formula, space group, case, functional, remark, result, measured
trigonal cesium hexafluoromanganate(IV) (Cs2MnF6), "P-3m1, #164", "(0001) biaxial strain, ε = +1%", DFT (LDA), doubtful, hole mass (harmonic mean over directions) 8.321 m_e, -
tetragonal CuSc2Hf, "P4/mmm, #123", -, PET-OMat-S (machine-learned potential), -, lowest optical phonon at the zone centre (negative if imaginary) 103.3 cm⁻¹, -
tetragonal HgCdS2, "P4/mmm, #123", -, DFT-PBEsol, -, density of states within about 0.2 eV of the Fermi level 0.272 states/eV per atom; mean Fermi velocity 5.367 10⁵ m/s; shear modulus (Hill average) 28.68 GPa; Young's modulus (Hill average) 77.16 GPa; elastic constant C11 122.1 GPa; elastic constant C12 64.26 GPa, -
chalcopyrite CuBSe2, I-42d, at 12 GPa, MS-PBEl, -, mean electron effective mass 0.40 electron masses, -
orthorhombic AlGaTl3Sb5, "Imm2, #44", -, DFT-r2SCAN, -, calculated band gap 0.00 eV, -
monoclinic Si2HCl5, "P21/c, #14", at 1 GPa, HSE06+D3(BJ), -, volume 23.5 Å³ per atom, -
trigonal In2NiAu3, "P3m1, #156", -, PBEsol+DMFT, -, calculated band gap 0.00 eV, -
orthorhombic La2BaO4, "Cmcm, #63", -0.75% uniaxial strain parallel to [100], r2SCAN0, -, calculated band gap 5.03 eV, -
trigonal PbGeTeO6, "P312, #149", -, DFT-PBEsol, without LO-TO splitting, highest zone-center phonon frequency 677 cm⁻¹, -
triclinic Rh4TiHf3Si4, "P-1, #2", -, PET-OMAD-S (machine-learned potential), -, volume 15.1 Å³ per atom, -
Ni2In-type calcium hydride, -, starting from the Cmcm structure, DFT-HSE06, -, volume 11.2 Å³ per atom, "CaH2 (Pnma): volume 12.23 Å³/atom (293 K, diffraction)"
orthorhombic copper germanium telluride (Cu2GeTe3), "Immm, #71", -, DFT-HSE06, -, calculated band gap 0.00 eV, -
monoclinic Mo3Ti4, "Cm, #8", "(010) biaxial strain, ε = -1%", PBEsol+DMFT, -, largest lasting moment of a d shell in the paramagnet 0.174 μB; largest instantaneous moment of a d shell 1.756 μB; mass enhancement of the quasiparticles 1.156, -
CdCu3S3Se, Pmm2, -, DFT-HSE06, doubtful: it includes the strain energy of another functional's geometry, formation energy -0.20 eV per atom, -
orthorhombic Co2IrNb, "Amm2, #38", +1% uniaxial strain parallel to [010], DFT-r2SCAN, -, lattice constant a 4.218 Å; lattice constant b 5.399 Å; lattice constant c 9.135 Å; density 12.87 g/cm³; mean distance to the nearest neighbour 2.556 Å; shortest distance from Co to its first shell of neighbours 2.531 Å, -
Sr4Co6WO16, Fmm2, -, DFT-r2SCAN, -, largest spin moment on one atom 2.730 μB, -